B1 AlN, (001) surface, 6.1 Å film by HSE06@PBE → theoretical E_g 4.35 eV; vs experiment: bulk AlN (2H, P63mc): band gap = 6.2 eV (300 K)
RuNiSi4 (C2/m), (100) surface, 6.2 Å film by DFT-PBEsol → theoretical E_g 0.00 eV
MgZnO2 (Cm) by DFT-PBE → theoretical E_g 2.01 eV; vs experiment: Mg0.5Zn0.5O (alloy): band gap = 4.5 eV (film, metastable solid solution)
scheelite ZrGeO4, (001) surface, 10.5 Å film by DFT-PBEsol → theoretical E_g 3.86 eV
MnBi2Te4 (R-3m), two-dimensional crystal, 2 layers by PBE+D3(BJ) → theoretical E_g 0.46 eV; vs experiment: MnBi2Te4 (R-3m): band gap = 0.06 eV (film, 2 layers, 7 eV laser ARPES)
CoAg3 (Pm-3m) by DFT (LDA) → theoretical E_g 0.00 eV
zincblende ZnS (F-43m) by DFT (LDA) → theoretical E_g 2.14 eV; vs experiment: band gap = 3.84 eV (β, zincblende)
GaAlAs2, (11-20) surface slab, about 8 Å thick ({110} on the underlying cubic axes) by DFT-PBE → theoretical E_g 1.12 eV
monoclinic InTaO4, (001) surface, 7.8 Å film by optB88-vdW → theoretical E_g 2.55 eV
Cd2PI (P3m1), (11-20) surface, 8.7 Å film by PBE+D3(BJ) → theoretical E_g 1.35 eV
alpha-Zr, (0001) surface, 10.2 Å film by DFT (r2SCAN) → theoretical E_g 0.00 eV; vs experiment: bulk Zr (P63/mmc): band gap = 0 eV (a metal, no gap)
zincblende MgTe by GW (G0W0 from PBE) → theoretical E_g 3.52 eV; vs experiment: band gap = 3.6 eV